DFT results

With PBE, we obtain for CuCoVY in Amm2 a mass density of 6.304 g/cc, a nearest-neighbor distance averaged over all atoms of 2.413 Å, a unit-cell edge length a of 4.251 Å, a unit-cell edge length b of 3.197 Å, a lattice parameter c of 10.17 Å and a mean distance between the copper site and the 11 closest atoms of 2.769 Å.

Calculations on rock-salt titanium nitride ((001) plane strained biaxially by -1.5%) with LDA yield an average volume per atom of 8.9 A^3/atom. Experimentally, unstrained TiN (Fm-3m) has a volume of 9.51 Å³/atom (diffraction).